Simulation summary

We ran DFT-PBE on the (11-20) facet of In2BPSb2 in P3m1 (film thickness 4.2 Å) and found that its IP is 5.01 eV.
When the (10-10) surface of Mg4PBr5 in P-62m (13.6 Å film) is calculated with r²SCAN+rVV10, the IP is 5.79 eV.
We ran DFT (r2SCAN) on the (11-20) facet of SrAgAs in P6_3/mmc (film thickness 8.9 Å) and found that its IP is 3.70 eV.
When the (10-10) facet of AlN (film thickness 10.8 Å) is calculated with DFT-PBE, the IP is 5.64 eV. In experiments on AlN (P63mc), the ionisation energy is 9.5 eV (air-exposed epitaxial film, unchanged after sputter and anneal, synchrotron ARUPS).
We ran PBE0 on the (110) facet of tetragonal MgF2 (film thickness 16.4 Å) and found that its IP is 10.85 eV.
When the (110) facet of Ge2N2O in Imm2 (film thickness 11.8 Å) is calculated with DFT-PBE, the IP is 6.82 eV.
We ran hybrid DFT (HSE06) on the (110) facet of TiSnS4 in Imma (film thickness 7.5 Å) and found that its IP is 6.59 eV.
We ran optB86b-vdW on the (110) facet of β-GaN (film thickness 20.7 Å) and found that its IP is 5.97 eV. Experimentally, GaN (P63mc) has an ionisation energy of 7.5 eV (p-type; sum of electron affinity and band gap).
When a 2D sheet of BAs in P-6m2 (2 monolayers) is calculated with rev-vdW-DF2 (remark: doubtful), the IP is 5.19 eV.
We ran PBE0@PBE on a sheet of Zr2SnPtS8 in C2/m (2 layers) and found that its IP is 7.39 eV.
We ran DFT-PBE on the (11-20) facet of 15R-ZnS (film thickness 3.8 Å) and found that its IP is 6.18 eV. As measured, ZnS (phase not stated) has an ionisation energy of 7.5 eV.
When the (111) facet of Cu2O in Pn-3m (film thickness 9.8 Å) is calculated with DFT (r2SCAN), the IP is 4.85 eV. In experiments on it, the ionisation energy is 5.78 eV ((111) face, 90 K, 6 eV laser photoemission).
When a 2D sheet of GeSe2 is calculated with DFT-PBE, the IP is 4.92 eV.
We ran HSE06@PBE on a 2D sheet of WMoSe4 in Pmma (3 monolayers) and found that its IP is 5.06 eV.
When the (100) facet of SrCl2 in Pnnm (film thickness 16.5 Å) is calculated with HSE06@PBE, the IP is 8.49 eV.
We ran PBE+D3(BJ) on a 2D sheet of tetradymite-type Sb2SeTe2 (2 monolayers) and found that its IP is 4.71 eV.
We ran HSEsol on the (11-20) facet of CdHgSSe in R3m (film thickness 6.4 Å) and found that its IP is 6.18 eV.
When the (10-10) facet of AgCl in P6_3mc (film thickness 10.9 Å) is calculated with HSE06@PBE, the IP is 7.50 eV. Measurements on AgCl (Fm-3m) find an ionisation energy of 7.55 eV (UPS).
We ran DFT (r2SCAN) on the (010) facet of PdSeS in Pca2_1 (film thickness 11.4 Å) and found that its IP is 4.56 eV.
When a 2D sheet of Bi2Te3 in R-3m (3 monolayers) is calculated with hybrid DFT (HSE06), the IP is 5.17 eV. Measurements on Bi2Te3 (R-3m) find an ionisation energy of 5.3 eV (photoemission threshold).
We ran DFT (LDA) on a 2D sheet of PbCdI4 in P2/m (2 monolayers) and found that its IP is 6.33 eV.
When a 2D sheet of Pd3P2S8 in P-3m1 (2 monolayers) is calculated with vdW-DF, the IP is 6.18 eV.
When the (010) facet of Sb4Se3Te3 in C2/m (film thickness 8.3 Å) is calculated with PBEsol+D3(BJ), the IP is 4.92 eV.
We ran DFT-PBE on the (110) facet of vacancy-ordered double perovskite Cs2PtBr6 (film thickness 7.8 Å) and found that its IP is 6.36 eV.
We ran r²SCAN+D3(BJ) on a 2D sheet of In2SeS in P-3m1 (2 monolayers) and found that its IP is 6.21 eV.
When the (010) facet of MgGeP2 in Pna2_1 (film thickness 8.2 Å) is calculated with DFT (r2SCAN), the IP is 5.71 eV.
When a 2D sheet of 3R-GaSe (2 monolayers) is calculated with HSE06@PBE, the IP is 5.84 eV. Experiment gives GaSe (phase not stated) an ionisation energy of 5.4 eV.
We ran PBE0@PBE on the (100) facet of byströmite (MgSb2O6) (film thickness 7.1 Å) and found that its IP is 9.89 eV.
We ran DFT (LDA) on a 2D sheet of Bi2Sb2Se3Te3 (remark: doubtful) and found that its IP is 5.62 eV.
We ran DFT-PBEsol on the (010) facet of SrCaSi in Pnma (film thickness 9.8 Å) and found that its IP is 2.89 eV.
We ran HSE06@PBE on the (001) facet of AlTaO4 in P2/c (film thickness 9.9 Å) and found that its IP is 8.01 eV.
When the (11-20) surface of Hg4ZnSe5 in R3m (6.5 Å film) is calculated with revTPSS, the IP is 5.48 eV.